Computed values

Task: estimate the HSE06 result for ZnAl4As4S [R3m].
Answer: calculated smallest direct gap 2.312 eV

Q: What does r²SCAN+D4 give for InKO₂ [P6₃/mmc] (remark: doubtful)?
A: The hole mass (harmonic mean over directions) is 1.735 m_e.

In experiments on AgAsO3 (Pca21), the volume is 13.57 Å³/atom (diffraction).
Q: What does r2SCAN give for AgAsO₃ [C2/m]?
A: The volume is 12.2 Å³ per atom.

Q: What does PBEsol+DMFT give for FeV₂ [C2/c] (in the Mn₂Fe lattice)?
A: The largest lasting moment of a d shell in the paramagnet is 0.178 μB, the largest instantaneous moment of a d shell is 1.827 μB and the mass enhancement of the quasiparticles is 1.262.

Task: estimate the HSE06 result for SnZrCa₂N₄ [P2/m] (P = 6 GPa).
Answer: calculated band gap 2.19 eV

Q: What does r²SCAN+D3(BJ)-ATM give for Zn₂Cd₃S₄Se [R3m] ([112̄0] axis strained uniaxially by -1%)?
A: The volume is 23.2 Å³ per atom.

Q: What does PET-OMat-S (machine-learned potential) give for AlGa₂PSb₂ [P3m1]?
A: The elastic constant C44 is 26.70 GPa, the Poisson's ratio (Hill average) is 0.256, the Vickers hardness (empirical estimate) is 4.572 GPa, the longitudinal speed of sound in a polycrystal is 4.519 km/s, the transverse speed of sound in a polycrystal is 2.590 km/s and the elastic Debye temperature is 285.4 K.

Q: What does r²SCAN+rVV10 give for NiPt₂CoSi₂ [R3m] ((0001)-plane biaxial strain: +1.5%)?
A: The density of states within about 0.2 eV of the Fermi level is 0.325 states/eV per atom, the energy relative to the unstrained cell is 5.017 meV/atom and the mean in-plane stress, positive in tension is 3.751 GPa.

Task: estimate the HSE06 result for SnZn₄SiO₈ [F4̄3m] (remark: doubtful: it includes the strain energy of another functional's geometry).
Answer: formation energy -1.76 eV per atom

Q: What does HISS+SOC give for MgSe₂ [Pnnm]?
A: The lowest optical phonon at the zone centre (negative if imaginary) is 58.58 cm⁻¹.

Task: estimate the PET-OMat-S (machine-learned potential) result for GaScAg [P6₃/mmc] (remark: without LO-TO splitting).
Answer: highest zone-center phonon frequency 230 cm⁻¹

Task: estimate the HSE06 result for Au₂B [P6₃/mmc].
Answer: density of states within about 0.2 eV of the Fermi level 0.250 states/eV per atom

Task: estimate the PET-OMAD-S (machine-learned potential) result for PtSe [R3m] ((0001)-plane biaxial strain: +3%) (remark: without LO-TO splitting).
Answer: highest zone-center phonon frequency 209 cm⁻¹

Q: What does MACE-MPA-0+D3(BJ) (machine-learned potential) give for AlGa₂In₂As₃P₂ [Cm]?
A: The shear modulus (Hill average) is 32.54 GPa, the Young's modulus (Hill average) is 85.27 GPa, the highest zone-centre vibration of the computed cell is 413.8 cm⁻¹, the energy of mixing from In2Ga2AlP5 and In2Ga2AlAs5 in the Imm2 structure is -4.604 meV/atom, the Poisson's ratio (Hill average) is 0.310 and the Vickers hardness (empirical estimate) is 4.913 GPa.

Q: What does vdW-DF3-opt2 give for Cs₆OTe₂ [P3̄m1]?
A: The calculated band gap is 1.66 eV.

Task: estimate the HSE06 result for Al₃Cu₃SeS₅ [P31m].
Answer: calculated band gap 0.62 eV

Q: What does HISS+SOC give for PdLaSi [P6̄m2]?
A: The volume is 22.4 Å³ per atom.

Q: What does HSE06 give for AgSrP [P6₃/mmc]?
A: The calculated band gap is 0.88 eV.

Task: estimate the MACE-MPA-0 (machine-learned potential) result for Ru₃W [Pmm2].
Answer: bulk modulus 334 GPa

Q: What does HSE12s give for Ti3Cu [Fm-3m] (on the lattice of Ti3Ir) (remark: doubtful: the cells may be in different spin or electronic states, so their differences needn't come from the stated change)?
A: The density of states within about 0.2 eV of the Fermi level is 0.346 states/eV per atom.

Q: What does GW (G0W0@HSE06) give for Zn₅MgTe₆ [P3m1]?
A: The calculated band gap is 2.75 eV.

Task: estimate the r2SCAN result for AlMgCu₆ [P6̄m2] (in the Cu₆ZnAl lattice).
Answer: resistivity from phonons at 300 K (in the basal plane) 5.564 μΩ cm, resistivity from phonons at 300 K (along c) 3.515 μΩ cm, electron-phonon coupling constant λ 0.232 and electrons' mean free path at 300 K 21.91 nm

Task: estimate the r2SCAN result for NiPtGe₂Si₂ [R3̄m] ([0001] axis strained uniaxially by -1.2%).
Answer: volume 15.6 Å³ per atom

Task: estimate the PET-OMAD-S (machine-learned potential) result for CdAuCuGeTe₄ [I4̄] (remark: without LO-TO splitting).
Answer: highest zone-center phonon frequency 210 cm⁻¹

Task: estimate the r²SCAN+rVV10 result for Pd₂Si₃ [P6₃/mmc] (ε = +2.4% along [0001], all other strain components zero).
Answer: calculated band gap 0.00 eV

Q: What does PBEsol give for LuYO₃ [R32]?
A: The long-wavelength refractive index (mean over directions) is 2.070 and the birefringence (extraordinary less ordinary index) is -0.062.

Q: What does HSE06 give for CaK₂H₃F [Immm] ((001)-plane biaxial strain: -1%)?
A: The lattice constant a is 4.363 Å, the lattice constant b is 4.380 Å, the lattice constant c is 14.15 Å, the density is 1.722 g/cm³, the mean distance to the nearest neighbour is 2.359 Å and the shortest distance from H to its first shell of neighbours is 2.182 Å.

Q: What does LDA give for In₂AgLiSeS₃ [P1] (remark: doubtful: it includes the strain energy of another functional's geometry)?
A: The energy of mixing from LiAgIn2S4 and LiAgIn2Se4 in the I-4 structure is 1.783 meV/atom.

Q: What does r2SCAN give for Bi₂Pd₈PtNi [C2/m]?
A: The density of states within about 0.4 eV of the Fermi level is 0.825 states/eV per atom, the highest zone-centre vibration of the computed cell is 194.0 cm⁻¹ and the energy of mixing from PtPd4Bi and NiPd4Bi in the C2/m structure is -0.861 meV/atom.

Task: estimate the PBEsol result for Li₂NaSbBr₆ [R3̄].
Answer: hole mass (harmonic mean over directions) 2.381 m_e, shear modulus (Hill average) 8.01 GPa, Young's modulus (Hill average) 20.15 GPa, elastic constant C11 34.42 GPa and elastic constant C12 11.07 GPa

Q: What does PBEsol give for Cu₄CdCaO₆ [Pmm2] ((100) biaxial strain, ε∥ = +3%, ε⊥ = 0) (remark: doubtful: two programs disagree under PBEsol)?
A: The energy relative to the unstrained cell is 9.504 meV/atom.

Q: What does vdW-DF2 give for PbBa₂GeO₆ [P2₁]?
A: The calculated smallest direct gap is 1.302 eV.